Calculated properties

PBEsol on HSE06 bands+SOC run on ordered Cd0.5Zn0.5Se (P-4m2, No. 115), +1% biaxial strain in the (001) plane finished: isotropic average of the electron mobility at T = 300 K = 717.1 cm2/V·s, mean electron mobility in the plane of strain at 300 K = 722.4 cm2/V·s, μn (300 K, normal to strain plane) = 706.5 cm2/V·s, hole mobility at 300 K averaged over x, y and z = 52.12 cm2/V·s, mean mobility of holes parallel to the strained plane at 300 K = 55.76 cm2/V·s, hole mobility μ⊥ at 300 K (perpendicular to the strain plane) = 44.84 cm2/V·s
PBEsol on HSE06 bands+SOC run on LiYAuGa (F-43m, No. 216) finished: isotropic average of the electron mobility at T = 300 K = 123.1 cm2/V·s, hole mobility at 300 K averaged over x, y and z = 270.7 cm2/V·s
PBEsol on HSE06 bands+SOC run on ordered Ga0.5Al0.5N (P4/nmm, No. 129), at 2.5 GPa finished: isotropic average of the electron mobility at T = 300 K = 542.4 cm2/V·s, ab-plane electron mobility μe at T = 300 K = 578.7 cm2/V·s, μe,∥c (300 K) = 469.8 cm2/V·s, hole mobility at 300 K averaged over x, y and z = 136.7 cm2/V·s, in-plane (ab) hole mobility at 300 K = 125.8 cm2/V·s, hole mobility μh along [001] at 300 K = 158.5 cm2/V·s; vs lab value: Ga0.5Al0.5N (alloy, P63mc): electron mobility 74 cm²/(V s) (film, 4.4e+18 carriers per cm³, n-type, Si-In co-doped), electron mobility 33.6 cm²/(V s) (film, doped, 1.4e+18 carriers per cm³, 295 K, Hall mobility, van der Pauw Hall effect); Ga0.5Al0.5N (alloy, wurtzite, P63mc): hole mobility 2.7 cm²/(V s) (film, 2.2e+17 carriers per cm³, p-type, Mg-doped, on AlN/sapphire template)
PBEsol on HSE06 bands+SOC run on α-AgGaO2 (R-3m, No. 166), at 5 GPa finished: isotropic average of the electron mobility at T = 300 K = 225.1 cm2/V·s, ab-plane electron mobility μe at T = 300 K = 170.1 cm2/V·s, μe,∥c (300 K) = 335.0 cm2/V·s, hole mobility at 300 K averaged over x, y and z = 33.42 cm2/V·s, in-plane (ab) hole mobility at 300 K = 33.92 cm2/V·s, hole mobility μh along [001] at 300 K = 32.41 cm2/V·s
PBEsol on HSE06 bands+SOC run on AlNH2 (P3m1, No. 156) finished: isotropic average of the electron mobility at T = 300 K = 34.21 cm2/V·s, ab-plane electron mobility μe at T = 300 K = 46.60 cm2/V·s, μe,∥c (300 K) = 9.425 cm2/V·s, hole mobility at 300 K averaged over x, y and z = 25.28 cm2/V·s, in-plane (ab) hole mobility at 300 K = 25.75 cm2/V·s, hole mobility μh along [001] at 300 K = 24.35 cm2/V·s
PBEsol on HSE06 bands+SOC run on In2AlN3 (P3m1, No. 156), -0.5% uniaxial strain along [0001] finished: isotropic average of the electron mobility at T = 300 K = 1805 cm2/V·s, electron mobility μe in the loading direction at T = 300 K = 1904 cm2/V·s, mean electron mobility transverse to the applied stress at 300 K = 1755 cm2/V·s, hole mobility at 300 K averaged over x, y and z = 59.51 cm2/V·s, μh along the stress axis at 300 K = 16.78 cm2/V·s, average hole mobility perpendicular to the stress at 300 K = 80.88 cm2/V·s
PBEsol on HSE06 bands+SOC run on zincblende ZnTe finished: isotropic average of the electron mobility at T = 300 K = 1233 cm2/V·s, hole mobility at 300 K averaged over x, y and z = 143.3 cm2/V·s; vs lab value: electron mobility 340 cm²/(V s) (zincblende, 300 K, intrinsic), hole mobility 0.01 m²/(V s) (300 K, p-type)
PBEsol on HSE06 bands+SOC run on CsZnAs (P-6m2, No. 187) finished: isotropic average of the electron mobility at T = 300 K = 861.9 cm2/V·s, ab-plane electron mobility μe at T = 300 K = 1092 cm2/V·s, μe,∥c (300 K) = 402.2 cm2/V·s, hole mobility at 300 K averaged over x, y and z = 114.2 cm2/V·s, in-plane (ab) hole mobility at 300 K = 167.6 cm2/V·s, hole mobility μh along [001] at 300 K = 7.216 cm2/V·s
PBEsol on HSE06 bands+SOC run on SnS (Cmc21) finished: isotropic average of the electron mobility at T = 300 K = 141.7 cm2/V·s, mean electron mobility in the plane of strain at 300 K = 177.3 cm2/V·s, μn (300 K, normal to strain plane) = 70.41 cm2/V·s, hole mobility at 300 K averaged over x, y and z = 145.4 cm2/V·s, mean mobility of holes parallel to the strained plane at 300 K = 101.0 cm2/V·s, hole mobility μ⊥ at 300 K (perpendicular to the strain plane) = 234.4 cm2/V·s; vs lab value: SnS (Pnma): electron mobility 8.3 cm²/(V s) (polycrystal, n-type, grain-boundary scattering present), hole mobility 90 cm²/(V s) (295 K)
PBEsol on HSE06 bands+SOC run on Sc2SSe2 (Immm), -1.5% biaxial strain in the (001) plane finished: isotropic average of the electron mobility at T = 300 K = 99.45 cm2/V·s, mean electron mobility in the plane of strain at 300 K = 99.72 cm2/V·s, μn (300 K, normal to strain plane) = 98.92 cm2/V·s, hole mobility at 300 K averaged over x, y and z = 167.8 cm2/V·s, mean mobility of holes parallel to the strained plane at 300 K = 202.6 cm2/V·s, hole mobility μ⊥ at 300 K (perpendicular to the strain plane) = 98.35 cm2/V·s
PBEsol on HSE06 bands+SOC run on Zn2STe (R3m), +1% biaxial strain in the (10-10) plane finished: isotropic average of the electron mobility at T = 300 K = 428.4 cm2/V·s, mean electron mobility in the plane of strain at 300 K = 435.5 cm2/V·s, μn (300 K, normal to strain plane) = 414.0 cm2/V·s, hole mobility at 300 K averaged over x, y and z = 143.6 cm2/V·s, mean mobility of holes parallel to the strained plane at 300 K = 102.6 cm2/V·s, hole mobility μ⊥ at 300 K (perpendicular to the strain plane) = 225.4 cm2/V·s
PBEsol on HSE06 bands+SOC run on NaBeN (P6_3/mmc, No. 194) finished: isotropic average of the electron mobility at T = 300 K = 199.7 cm2/V·s, ab-plane electron mobility μe at T = 300 K = 166.3 cm2/V·s, μe,∥c (300 K) = 266.6 cm2/V·s